First-principles data

Q: What does r2SCAN, harmonic give for Hf$_{3}$Si$_{2}$ (P4/mbm, no. 127)?
A: The r2SCAN wavenumber of the lowest Γ-point optical phonon (negative when imaginary) is 101 cm⁻¹, the highest zone-centre mode frequency from r²SCAN, neglecting LO–TO splitting is 418 cm⁻¹, the min. cell-doubling phonon freq. (r2SCAN, imaginary as negative) is 68 cm⁻¹, the largest imaginary phonon frequency (r2SCAN, given as negative, 0 if none) is 0 cm⁻¹, the upper limit of the r2SCAN phonon spectrum is 418 cm⁻¹ and the r²SCAN mean phonon frequency is 206 cm⁻¹.

Q: What does derived from a search for surface states (r2SCAN+rVV10) give for MgBeSn$_{2}$P$_{4}$ (I-4, no. 82) (remark: may differ on a face or cut of like energy)?
A: The surface-to-bulk band gap ratio (semilocal DFT) is 62 %.

Q: What does r2SCAN+rVV10 give for Ga$_{4}$SnSb$_{2}$Se (I-4, no. 82)?
A: The calculated energy band gap is 0.14 eV.

Q: What does DFT (r2SCAN) give for a (111)-oriented surface of TiMnPt$_{2}$ (P4/mmm, no. 123)?
A: The surface energy per unit area is 1.76 J/m².

Task: estimate the r2SCAN+D4 result for Ge$_{2}$Sb$_{2}$Se$_{5}$ (P-3m1, no. 164).
Answer: ΔH$_{f}$ -0.22 eV atom⁻¹

When WSe2 (P63/mmc) is measured, the formation enthalpy is -190 kJ/mol, or -0.64 eV per atom (at 298 K).
Q: What does vdW-DF-cx give for 2H-WSe$_{2}$ (P6$_{3}$/mmc, no. 194)?
A: The ΔH$_{f}$ is -0.56 eV atom⁻¹.

Task: estimate the hybrid DFT (HSE06) result for Ti$_{2}$ON$_{2}$ (P1, no. 1).
Answer: calculated E$_{g}$^dir 2.14 eV, volumetric mass density 4.48 g/cm^3 and formation energy with respect to competing phases 69 meV atom⁻¹

Task: estimate the DFT (r2SCAN) result for a (10-17)-oriented surface of Sc$_{2}$PTe (R-3m, no. 166).
Answer: vacuum work function 3.89 eV

Q: What does revTPSS give for Y$_{8}$TcSi$_{7}$O$_{28}$ (Cm, no. 8) (remark: the magnetic order is undecided)?
A: The maximum atomic magnetic moment μ$_{max}$ is 0.46 μB and the saturation magnetisation μ_0M_s is 0.02 T.

Task: estimate the DFT (r2SCAN) result for Hf$_{3}$Zn$_{4}$Ga$_{4}$ (Immm, no. 71).
Answer: net magnetic moment μ 0.00 Bohr magnetons per atom

Task: estimate the r2SCAN+U+rVV10 result for Mg4NiO4(OH)2 (R-3m).
Answer: ΔH$_{f}$ -2.33 eV atom⁻¹

Task: estimate the r2SCAN+U result for BaGeF$_{6}$ (R-3m, no. 166).
Answer: G 28 GPa and modulus of elasticity 72 GPa